Compound	Symmetry	measured	Method	Result
Ruddlesden-Popper Ba₂ZrO₄	I4/mmm	-	Boltzmann equation in r²SCAN	fractional contribution of intermode tunnelling to κph at T = 300 K from the phonon Boltzmann equation in r2SCAN 8.31 %; highest-to-lowest directional ratio of lattice thermal conductivity κl at 300 K obtained by solving the BTE with r2SCAN force constants 1.34; lattice thermal conductivity along the least conductive direction at 300 K (BTE, r2SCAN) 2.95 W/m-K; average frequency-normalised phonon linewidth at 300 K (Boltzmann transport, r2SCAN) 4.47 %; isotropic average of the lattice thermal conductivity at 300 K at the r2SCAN level 3.61 W/m-K
chalcopyrite zinc germanium diarsenide	I4̄2d	thermal conductivity = 11 W/(m K) (300 K)	Boltzmann equation in r²SCAN	fractional contribution of intermode tunnelling to κph at T = 300 K from the phonon Boltzmann equation in r2SCAN 1.25 %; highest-to-lowest directional ratio of lattice thermal conductivity κl at 300 K obtained by solving the BTE with r2SCAN force constants 1.05; lattice thermal conductivity along the least conductive direction at 300 K (BTE, r2SCAN) 19.30 W/m-K; average frequency-normalised phonon linewidth at 300 K (Boltzmann transport, r2SCAN) 0.69 %; isotropic average of the lattice thermal conductivity at 300 K at the r2SCAN level 19.6 W/m-K
B1 Cu2 Ga1 S4	I4̄	-	Boltzmann equation in r²SCAN+rVV10	fractional contribution of intermode tunnelling to κph at T = 300 K from the phonon Boltzmann equation in r2SCAN 1.50 %; highest-to-lowest directional ratio of lattice thermal conductivity κl at 300 K obtained by solving the BTE with r2SCAN force constants 1.05; lattice thermal conductivity along the least conductive direction at 300 K (BTE, r2SCAN) 7.53 W/m-K; average frequency-normalised phonon linewidth at 300 K (Boltzmann transport, r2SCAN) 1.76 %; mean κ_lat at T = 300 K obtained by solving the phonon Boltzmann equation with r2SCAN force constants 7.66 W/m-K
stannite-type CZGS	-	-	Boltzmann equation in r²SCAN	fractional contribution of intermode tunnelling to κph at T = 300 K from the phonon Boltzmann equation in r2SCAN 1.77 %; highest-to-lowest directional ratio of lattice thermal conductivity κl at 300 K obtained by solving the BTE with r2SCAN force constants 1.15; lattice thermal conductivity along the least conductive direction at 300 K (BTE, r2SCAN) 8.49 W/m-K; average frequency-normalised phonon linewidth at 300 K (Boltzmann transport, r2SCAN) 2.40 %; isotropic average of the lattice thermal conductivity at 300 K at the r2SCAN level 9.3 W/m-K
Ga2 La2 O1 Sc2	I4/mmm	-	Boltzmann equation in r²SCAN	fractional contribution of intermode tunnelling to κph at T = 300 K from the phonon Boltzmann equation in r2SCAN 0.69 %; average frequency-normalised phonon linewidth at 300 K (Boltzmann transport, r2SCAN) 0.93 %
arsenopyrite-type RuSbTe	P21/c	-	Boltzmann equation in r²SCAN	fractional contribution of intermode tunnelling to κph at T = 300 K from the phonon Boltzmann equation in r2SCAN 0.60 %; highest-to-lowest directional ratio of lattice thermal conductivity κl at 300 K obtained by solving the BTE with r2SCAN force constants 1.15; lattice thermal conductivity along the least conductive direction at 300 K (BTE, r2SCAN) 16.41 W/m-K; average frequency-normalised phonon linewidth at 300 K (Boltzmann transport, r2SCAN) 0.24 %; isotropic average of the lattice thermal conductivity at 300 K at the r2SCAN level 17.83 W/m-K
scandium tellurate (Sc₂TeO₆)	P321	-	Boltzmann equation in r²SCAN	fractional contribution of intermode tunnelling to κph at T = 300 K from the phonon Boltzmann equation in r2SCAN 7.41 %; highest-to-lowest directional ratio of lattice thermal conductivity κl at 300 K obtained by solving the BTE with r2SCAN force constants 1.14; lattice thermal conductivity along the least conductive direction at 300 K (BTE, r2SCAN) 6.90 W/m-K; average frequency-normalised phonon linewidth at 300 K (Boltzmann transport, r2SCAN) 1.31 %; isotropic average of the lattice thermal conductivity at 300 K at the r2SCAN level 7.22 W/m-K
Bi4 In2 Se9	P3̄c1	-	Boltzmann equation in r²SCAN+rVV10	fractional contribution of intermode tunnelling to κph at T = 300 K from the phonon Boltzmann equation in r2SCAN 45.04 %; highest-to-lowest directional ratio of lattice thermal conductivity κl at 300 K obtained by solving the BTE with r2SCAN force constants 1.22; lattice thermal conductivity along the least conductive direction at 300 K (BTE, r2SCAN) 0.72 W/m-K; average frequency-normalised phonon linewidth at 300 K (Boltzmann transport, r2SCAN) 6.56 %; mean κ_lat at T = 300 K obtained by solving the phonon Boltzmann equation with r2SCAN force constants 0.77 W/m-K
dreyerite (bismuth orthovanadate)	-	BiVO4 (C2/c): thermal conductivity = 1.74 W/(m K) (polycrystal, 96% dense, 295 K, laser flash diffusivity with DSC heat capacity)	Boltzmann equation in r²SCAN	fractional contribution of intermode tunnelling to κph at T = 300 K from the phonon Boltzmann equation in r2SCAN 23.21 %; r2SCAN anisotropy ratio (max/min) of the lattice thermal conductivity κL at 300 K 1.56; lattice thermal conductivity along the least conductive direction at 300 K (r2SCAN) 1.60 W/m-K; mean phonon Γ/ω (r2SCAN, 300 K) 6.5 %; mean κ_lat at T = 300 K obtained by solving the phonon Boltzmann equation with r2SCAN force constants 1.90 W/m-K
Li4TiO4	Cmcm	-	Boltzmann equation in r²SCAN	fractional contribution of intermode tunnelling to κph at T = 300 K from the phonon Boltzmann equation in r2SCAN 7.13 %; highest-to-lowest directional ratio of lattice thermal conductivity κl at 300 K obtained by solving the BTE with r2SCAN force constants 1.46; lattice thermal conductivity along the least conductive direction at 300 K (r2SCAN) 8.30 W/m-K; average frequency-normalised phonon linewidth at 300 K (Boltzmann transport, r2SCAN) 2.09 %; mean κ_lat at T = 300 K obtained by solving the phonon Boltzmann equation with r2SCAN force constants 10.03 W/m-K
Te2O5	P21	-	Boltzmann equation in r²SCAN	fractional contribution of intermode tunnelling to κph at T = 300 K from the phonon Boltzmann equation in r2SCAN 3.22 %; highest-to-lowest directional ratio of lattice thermal conductivity κl at 300 K obtained by solving the BTE with r2SCAN force constants 3.08; lattice thermal conductivity along the least conductive direction at 300 K (BTE, r2SCAN) 2.94 W/m-K; average frequency-normalised phonon linewidth at 300 K (Boltzmann transport, r2SCAN) 1.55 %; mean κ_lat at T = 300 K obtained by solving the phonon Boltzmann equation with r2SCAN force constants 6.33 W/m-K
Al1 Ga1 Sb2	R3m	-	Boltzmann equation in r²SCAN	fractional contribution of intermode tunnelling to κph at T = 300 K from the phonon Boltzmann equation in r2SCAN 0.12 %; highest-to-lowest directional ratio of lattice thermal conductivity κl at 300 K obtained by solving the BTE with r2SCAN force constants 1.09; lattice thermal conductivity along the least conductive direction at 300 K (BTE, r2SCAN) 38.74 W/m-K; average frequency-normalised phonon linewidth at 300 K (Boltzmann transport, r2SCAN) 0.38 %; mean κ_lat at T = 300 K obtained by solving the phonon Boltzmann equation with r2SCAN force constants 41.06 W/m-K
spinel Y₂CdSe₄	-	-	Boltzmann equation in r²SCAN+rVV10	fractional contribution of intermode tunnelling to κph at T = 300 K from the phonon Boltzmann equation in r2SCAN 5.58 %; highest-to-lowest directional ratio of lattice thermal conductivity κl at 300 K obtained by solving the BTE with r2SCAN force constants 1.00; lattice thermal conductivity along the least conductive direction at 300 K (BTE, r2SCAN) 3.61 W/m-K; average frequency-normalised phonon linewidth at 300 K (Boltzmann transport, r2SCAN) 1.70 %; mean κ_lat at T = 300 K obtained by solving the phonon Boltzmann equation with r2SCAN force constants 3.61 W/m-K; average lattice thermal conductivity at 300 K for a grain size of 50 nm (r2SCAN+rVV10) 1.6 W/m-K
As2 Ca1 O6	P3̄1m	-	Boltzmann equation in r²SCAN	fractional contribution of intermode tunnelling to κph at T = 300 K from the phonon Boltzmann equation in r2SCAN 1.91 %; highest-to-lowest directional ratio of lattice thermal conductivity κl at 300 K obtained by solving the BTE with r2SCAN force constants 2.79; lattice thermal conductivity along the least conductive direction at 300 K (BTE, r2SCAN) 7.81 W/m-K; average frequency-normalised phonon linewidth at 300 K (Boltzmann transport, r2SCAN) 0.85 %; isotropic average of the lattice thermal conductivity at 300 K at the r2SCAN level 17.1 W/m-K
CsLa2CuSe4	Cmcm	-	Boltzmann equation in r²SCAN	fractional contribution of intermode tunnelling to κph at T = 300 K from the phonon Boltzmann equation in r2SCAN 8.64 %; highest-to-lowest directional ratio of lattice thermal conductivity κl at 300 K obtained by solving the BTE with r2SCAN force constants 1.65; lattice thermal conductivity along the least conductive direction at 300 K (BTE, r2SCAN) 1.30 W/m-K; average frequency-normalised phonon linewidth at 300 K (Boltzmann transport, r2SCAN) 2.99 %; mean κ_lat at T = 300 K obtained by solving the phonon Boltzmann equation with r2SCAN force constants 1.64 W/m-K
Al1 Ga3 Sb4	P4̄3m	-	Boltzmann equation in r²SCAN	fractional contribution of intermode tunnelling to κph at T = 300 K from the phonon Boltzmann equation in r2SCAN 0.38 %; highest-to-lowest directional ratio of lattice thermal conductivity κl at 300 K obtained by solving the BTE with r2SCAN force constants 1.00; lattice thermal conductivity along the least conductive direction at 300 K (BTE, r2SCAN) 40.69 W/m-K; average frequency-normalised phonon linewidth at 300 K (Boltzmann transport, r2SCAN) 0.47 %; isotropic average of the lattice thermal conductivity at 300 K at the r2SCAN level 40.69 W/m-K
orthorhombic beryllium silicon nitride	Pna2₁	-	Boltzmann equation in r²SCAN	fractional contribution of intermode tunnelling to κph at T = 300 K from the phonon Boltzmann equation in r2SCAN 0.00 %; highest-to-lowest directional ratio of lattice thermal conductivity κl at 300 K obtained by solving the BTE with r2SCAN force constants 1.04; lattice thermal conductivity along the least conductive direction at 300 K (r2SCAN) 140.8 W/m-K; average frequency-normalised phonon linewidth at 300 K (Boltzmann transport, r2SCAN) 0.20 %; mean κ_lat at T = 300 K obtained by solving the phonon Boltzmann equation with r2SCAN force constants 144.46 W/m-K
NaCl-type barium polonide	-	-	Boltzmann equation in r²SCAN	fractional contribution of intermode tunnelling to κph at T = 300 K from the phonon Boltzmann equation in r2SCAN 0.71 %; highest-to-lowest directional ratio of lattice thermal conductivity κl at 300 K obtained by solving the BTE with r2SCAN force constants 1.00; lattice thermal conductivity along the least conductive direction at 300 K (BTE, r2SCAN) 5.60 W/m-K; average frequency-normalised phonon linewidth at 300 K (Boltzmann transport, r2SCAN) 1.10 %; mean κ_lat at T = 300 K obtained by solving the phonon Boltzmann equation with r2SCAN force constants 5.60 W/m-K; r²SCAN κl,avg at T = 300 K and grain size d = 50 nm 3.2 W/m-K
zinc orthogermanate (Zn₂GeO₄)	R3̄	-	Boltzmann equation in r²SCAN	fractional contribution of intermode tunnelling to κph at T = 300 K from the phonon Boltzmann equation in r2SCAN 11.62 %; r2SCAN anisotropy ratio (max/min) of the lattice thermal conductivity κL at 300 K 1.88; lattice thermal conductivity along the least conductive direction at 300 K (r2SCAN) 3.75 W/m-K; mean phonon Γ/ω (r2SCAN, 300 K) 1.8 %; mean κ_lat at T = 300 K obtained by solving the phonon Boltzmann equation with r2SCAN force constants 4.85 W/m-K
Be1 Cd1 Se2	I4̄2d	-	Boltzmann equation in r²SCAN	fractional contribution of intermode tunnelling to κph at T = 300 K from the phonon Boltzmann equation in r2SCAN 1.54 %; highest-to-lowest directional ratio of lattice thermal conductivity κl at 300 K obtained by solving the BTE with r2SCAN force constants 1.22; lattice thermal conductivity along the least conductive direction at 300 K (BTE, r2SCAN) 6.29 W/m-K; average frequency-normalised phonon linewidth at 300 K (Boltzmann transport, r2SCAN) 0.92 %; mean κ_lat at T = 300 K obtained by solving the phonon Boltzmann equation with r2SCAN force constants 7.20 W/m-K
Ag1 In5 Te8	P4̄2m	thermal conductivity = 1.08 W/(m K) (polycrystal, 295 K, laser flash)	Boltzmann equation in r²SCAN+rVV10	fractional contribution of intermode tunnelling to κph at T = 300 K from the phonon Boltzmann equation in r2SCAN 4.57 %; κL,max/κL,min (r2SCAN+vdW, 300 K) 2.07; minimum over directions of the lattice thermal conductivity (LTC) at 300 K using r²SCAN with a dispersion correction 1.06 W/m-K; mode-averaged phonon linewidth normalized by frequency at 300 K in r2SCAN with van der Waals corrections 1.7 %; mean κ_lat at T = 300 K obtained by solving the phonon Boltzmann equation with r2SCAN force constants 1.82 W/m-K
rosiaite-type calcium metaantimonate	-	-	Boltzmann equation in r²SCAN	fractional contribution of intermode tunnelling to κph at T = 300 K from the phonon Boltzmann equation in r2SCAN 1.65 %; highest-to-lowest directional ratio of lattice thermal conductivity κl at 300 K obtained by solving the BTE with r2SCAN force constants 2.72; lattice thermal conductivity along the least conductive direction at 300 K (BTE, r2SCAN) 6.12 W/m-K; average frequency-normalised phonon linewidth at 300 K (Boltzmann transport, r2SCAN) 0.85 %; isotropic average of the lattice thermal conductivity at 300 K at the r2SCAN level 13.15 W/m-K
Be3 Se4 Zn1	P4̄3m	-	Boltzmann equation in r²SCAN+rVV10	fractional contribution of intermode tunnelling to κph at T = 300 K from the phonon Boltzmann equation in r2SCAN 0.65 %; highest-to-lowest directional ratio of lattice thermal conductivity κl at 300 K obtained by solving the BTE with r2SCAN force constants 1.00; lattice thermal conductivity along the least conductive direction at 300 K (BTE, r2SCAN) 29.44 W/m-K; average frequency-normalised phonon linewidth at 300 K (Boltzmann transport, r2SCAN) 0.46 %; mean κ_lat at T = 300 K obtained by solving the phonon Boltzmann equation with r2SCAN force constants 29.44 W/m-K
Lu6UO12	R-3	-	Boltzmann equation in r²SCAN	fractional contribution of intermode tunnelling to κph at T = 300 K from the phonon Boltzmann equation in r2SCAN 9.51 %; average frequency-normalised phonon linewidth at 300 K (Boltzmann transport, r2SCAN) 2.10 %